First-principles data

- Sc2NiGaO6 in R3: DFT-r2SCAN calculated band gap 0.00 eV
- CaLiAs in P-6m2: DFT-PBEsol ρ 3.224 g/cm³, average distance from each atom to its closest neighbor 2.688 angstrom, cell parameter a 4.237 angstrom, c 4.039 angstrom, average of the 3 shortest interatomic distances from the Li site 2.446 angstrom
- Cs2TlBr3 in Immm: DFT-PBEsol ΔEf -1.56 eV/atom
- He in Fm-3m: r²SCAN+D3(BJ) (remark: doubtful: the cell may not be fully relaxed) calculated band gap 18.19 eV
- Ca2HFBr2 in P-4m2: DFT-PBEsol (remark: doubtful: it relaxed to a cell whose proportions differ from the given one's by over 8%) average volume per atom 19.6 A^3/atom
- ScHSSe in Cmc2_1, +1% (010) biaxial strain: r²SCAN+D3(BJ) cell parameter a 3.852 angstrom, unit-cell parameter b 17.65 angstrom, c 5.125 angstrom, ρ 2.993 g/cm³, average distance from each atom to its closest neighbor 2.017 angstrom, shortest S–neighbor distance in the first coordination shell 2.563 angstrom
- Cu2ZnGeSe4 in Pmn2_1: DFT (LDA) average volume per atom 21.1 A^3/atom [experimental value: Cu2ZnGeSe4 (I-42m): volume 21.73 Å³/atom (diffraction)]
- U2BiN2 in I4/mmm, +2.4% (001) biaxial strain: DFT-PBEsol cell parameter a 3.945 angstrom, c 12.03 angstrom, ρ 12.65 g/cm³, average distance from each atom to its closest neighbor 2.478 angstrom, shortest N–neighbor distance in the first coordination shell 2.250 angstrom, distance from N to its farthest first-shell neighbor 2.250 angstrom [experimental value: unstrained U2BiN2 ((Na,Bi)2O2Cl type, I4/mmm): a = 3.929, c = 12.548 Å]
- PbZnOTe in P6_3mc: DFT-PBEsol (remark: without LO-TO splitting) ω_max(Γ) 534 cm^-1
- MgZn2S3 in I-4m2: DFT-r2SCAN calculated band gap 3.12 eV
- C13H6Cl2N3O2 in P21/c: HSE06+D3 shortest N–neighbor distance in the first coordination shell 1.042 angstrom, distance from N to its farthest first-shell neighbor 1.157 angstrom
- half-Heusler TiPtGe in F-43m: DFT (LDA) mh* (harmonic average over directions) 0.659 m₀
- SrTaO3 in I4/mcm, +1.5% uniaxial strain along [110]: MS1 D(E) averaged from about 0.2 eV below to about 0.2 eV above EF 0.238 states/eV per atom
- ordered Mg0.625Zn0.375S in Pm: TM (remark: doubtful: it includes the strain energy of another functional's geometry) ΔEf -1.20 eV/atom
- AlB2-type TaB2 in P6/mmm, under uniaxial strain of -1.5% in the [0001] direction: DFT-HSE06 calculated band gap 0.00 eV [experimental value: unstrained TaB2 (P6/mmm): band gap 0 eV (metallic, no gap)]
- C8H12O4 in P-1: BEEF-vdW (remark: doubtful) effective mass of electrons 4.80 m₀